Computed values

C54 titanium digermanide in Fddd, orthorhombic, (001) biaxial strain, ε = +0.5% | r²SCAN+SOC | V/N: 16 Å³ per atom [experiment: unstrained TiGe2 (Fddd): volume = 15.97 Å³/atom (diffraction)]
orthorhombic Hg2MgTe3 in Imm2, orthorhombic | DFT (r2SCAN) | directional harmonic mean hole mass ⟨1/m_h*⟩⁻¹: 0.161 m_e
triclinic Ag2HgBr2I2 in P1, triclinic, under biaxial strain of +1.5% in the (010) plane, other dimensions fixed | DFT (r2SCAN) | average nearest-neighbor distance ⟨d_NN⟩: 2.734 Å | d_min(Ag–first shell): 2.707 Å | d_max from Ag to its first coordination shell: 2.850 Å
CsH2N in Cm | DFT-PBEsol | lowest optical-branch frequency at the BZ center (negative for an imaginary mode): 55.35 cm-1 | mean clamped-ion dielectric constant: 2.957 | directionally averaged long-wavelength refractive index: 1.720
Mo2IrRh in P4/mmm | MS2 | DOS near E_F (about ±0.2 eV): 0.510 states/eV per atom | average v_F: 7.047 10⁵ m/s
tetragonal MgRh2PtB in P4/mmm, tetragonal | AM05 | lowest optical-branch frequency at the BZ center (negative for an imaginary mode): 95.98 cm-1
cubic ScHfIrAg in F-43m, cubic | MACE-MPA-0 (machine-learned potential) | G_H: 38.11 GPa | Young's modulus (Voigt–Reuss–Hill average): 104.9 GPa | elastic constant C11: 176.2 GPa | elastic constant C12: 123.5 GPa | elastic constant C44: 48.83 GPa | Poisson's ratio (Hill): 0.376
SrSbNO2 in Ima2 | mBEEF | effective mass of electrons: 1.10 m_e
tetragonal HfThF8 in I-4m2, tetragonal | hybrid DFT (HSE06) | E_f: -4.1 eV per atom
hexagonal ZrN (zirconium nitride) in P63/mmc, hexagonal | PET-OMAD-S (machine-learned potential) | V/N: 12 Å³ per atom [experiment: ZrN (Fm-3m): volume = 11.99 Å³/atom (diffraction)]
orthorhombic FrAgS in Cmcm, orthorhombic | GAM | calculated E_g: 1.8 eV
Sr4As2HBr in R-3m | DFT (r2SCAN) | directional harmonic mean hole mass ⟨1/m_h*⟩⁻¹: 0.882 m_e
tetragonal Na2TlSbSe4 in I-42m, tetragonal | r²SCAN-L | E_f: -0.7 eV per atom
MgAgSn2 in P4/mmm | DFT (r2SCAN) | E_f: 0.0 eV per atom
trigonal CsKCd2As2 in P-3m1, trigonal | PET-OMat-S+D3(BJ) (machine-learned potential) | lowest optical-branch frequency at the BZ center (negative for an imaginary mode): 40.24 cm-1
cubic Sr2Au in Fm-3m, cubic | hybrid DFT (HSE06) | DOS near E_F (about ±0.2 eV): 0.870 states/eV per atom | average v_F: 4.333 10⁵ m/s | G_H: 5.79 GPa | Young's modulus (Voigt–Reuss–Hill average): 16.07 GPa | elastic constant C11: 50.81 GPa | elastic constant C12: 10.02 GPa
trigonal AgTlSnCl6 in P312, trigonal | optB88-vdW | elastic constant C33: 16.92 GPa | elastic constant C44: 7.74 GPa | highest Γ-point phonon frequency of the simulation cell: 257.2 cm-1 | Poisson's ratio (Hill): 0.395 | longitudinal wave velocity of the polycrystalline aggregate: 2.491 km s⁻¹ | polycrystalline shear wave velocity: 1.038 km s⁻¹
rhombohedral Y2CrN in R-3m, rhombohedral, (0001) biaxial strain, ε = -1.5% | PBEsol+SOC | net magnetic moment μ: 0.9 μB/atom
In4Al3P6Sb in Cm, +4.5% shear strain between [001] and [010] | DD-RSH-CAM | calculated minimum direct energy gap: 1.715 eV
La2YGe in P4/mmm | DFT-PBEsol | directionally averaged resistivity–mean free path product: 12.67 10⁻¹⁶ Ω m² | (ρλ)_ab: 13.05 10⁻¹⁶ Ω m² | ρ_0λ along c: 11.98 10⁻¹⁶ Ω m² | Poisson's ratio (Hill): 0.247 | longitudinal wave velocity of the polycrystalline aggregate: 3.720 km s⁻¹ | polycrystalline shear wave velocity: 2.155 km s⁻¹
rhombohedral SrMg2As2O8 in R-3, rhombohedral | r²SCAN+D3(BJ) | static dielectric constant: 13
orthorhombic Cs3Au2I in Immm, orthorhombic | DFT-PBEsol | lowest optical-branch frequency at the BZ center (negative for an imaginary mode): 25.10 cm-1 | mean clamped-ion dielectric constant: 3.531 | directionally averaged long-wavelength refractive index: 1.879
zinc-blende mercury selenide in F-43m, cubic, (111) biaxial strain, ε = -1% | hybrid DFT (HSE06) | total energy per atom referenced to zero strain: 1.773 meV/atom | average in-plane stress (tensile positive): -0.890 GPa
VIrCo in P63/mmc, +1.5% biaxial strain in the (0001) plane | MACE-MPA-0 (machine-learned potential) (remark: without LO-TO splitting) | highest Γ-point phonon frequency: 202 cm-1